First-principles data

crystal	space group	case	functional	result	measured
C₁₀H₇F₂N₃O	No. 2	pressure: 0.5 GPa	SevenNet-0+D3(BJ) (machine-learned potential)	volume 9.6 Å³ per atom	C10H7F2N3O (P-1) at ambient pressure: volume = 10.66 Å³/atom (294 K, diffraction)
CrZr₆Sb₂	No. 189	-1.5% [1-100] uniaxial strain, lateral dimensions fixed	hybrid DFT (HSE06)	calculated band gap 0.00 eV	-
TiCo2Al5	P2/m	-	DFT (LDA)	density of states within about 0.2 eV of the Fermi level 0.623 states/eV per atom	-
Sn₂Ge₁₃Si	No. 156	[0001]–[11-20] shear strain: +3.6%	DFT (r2SCAN)	energy relative to the unstrained cell 3.985 meV/atom; shear stress 1.464 GPa	-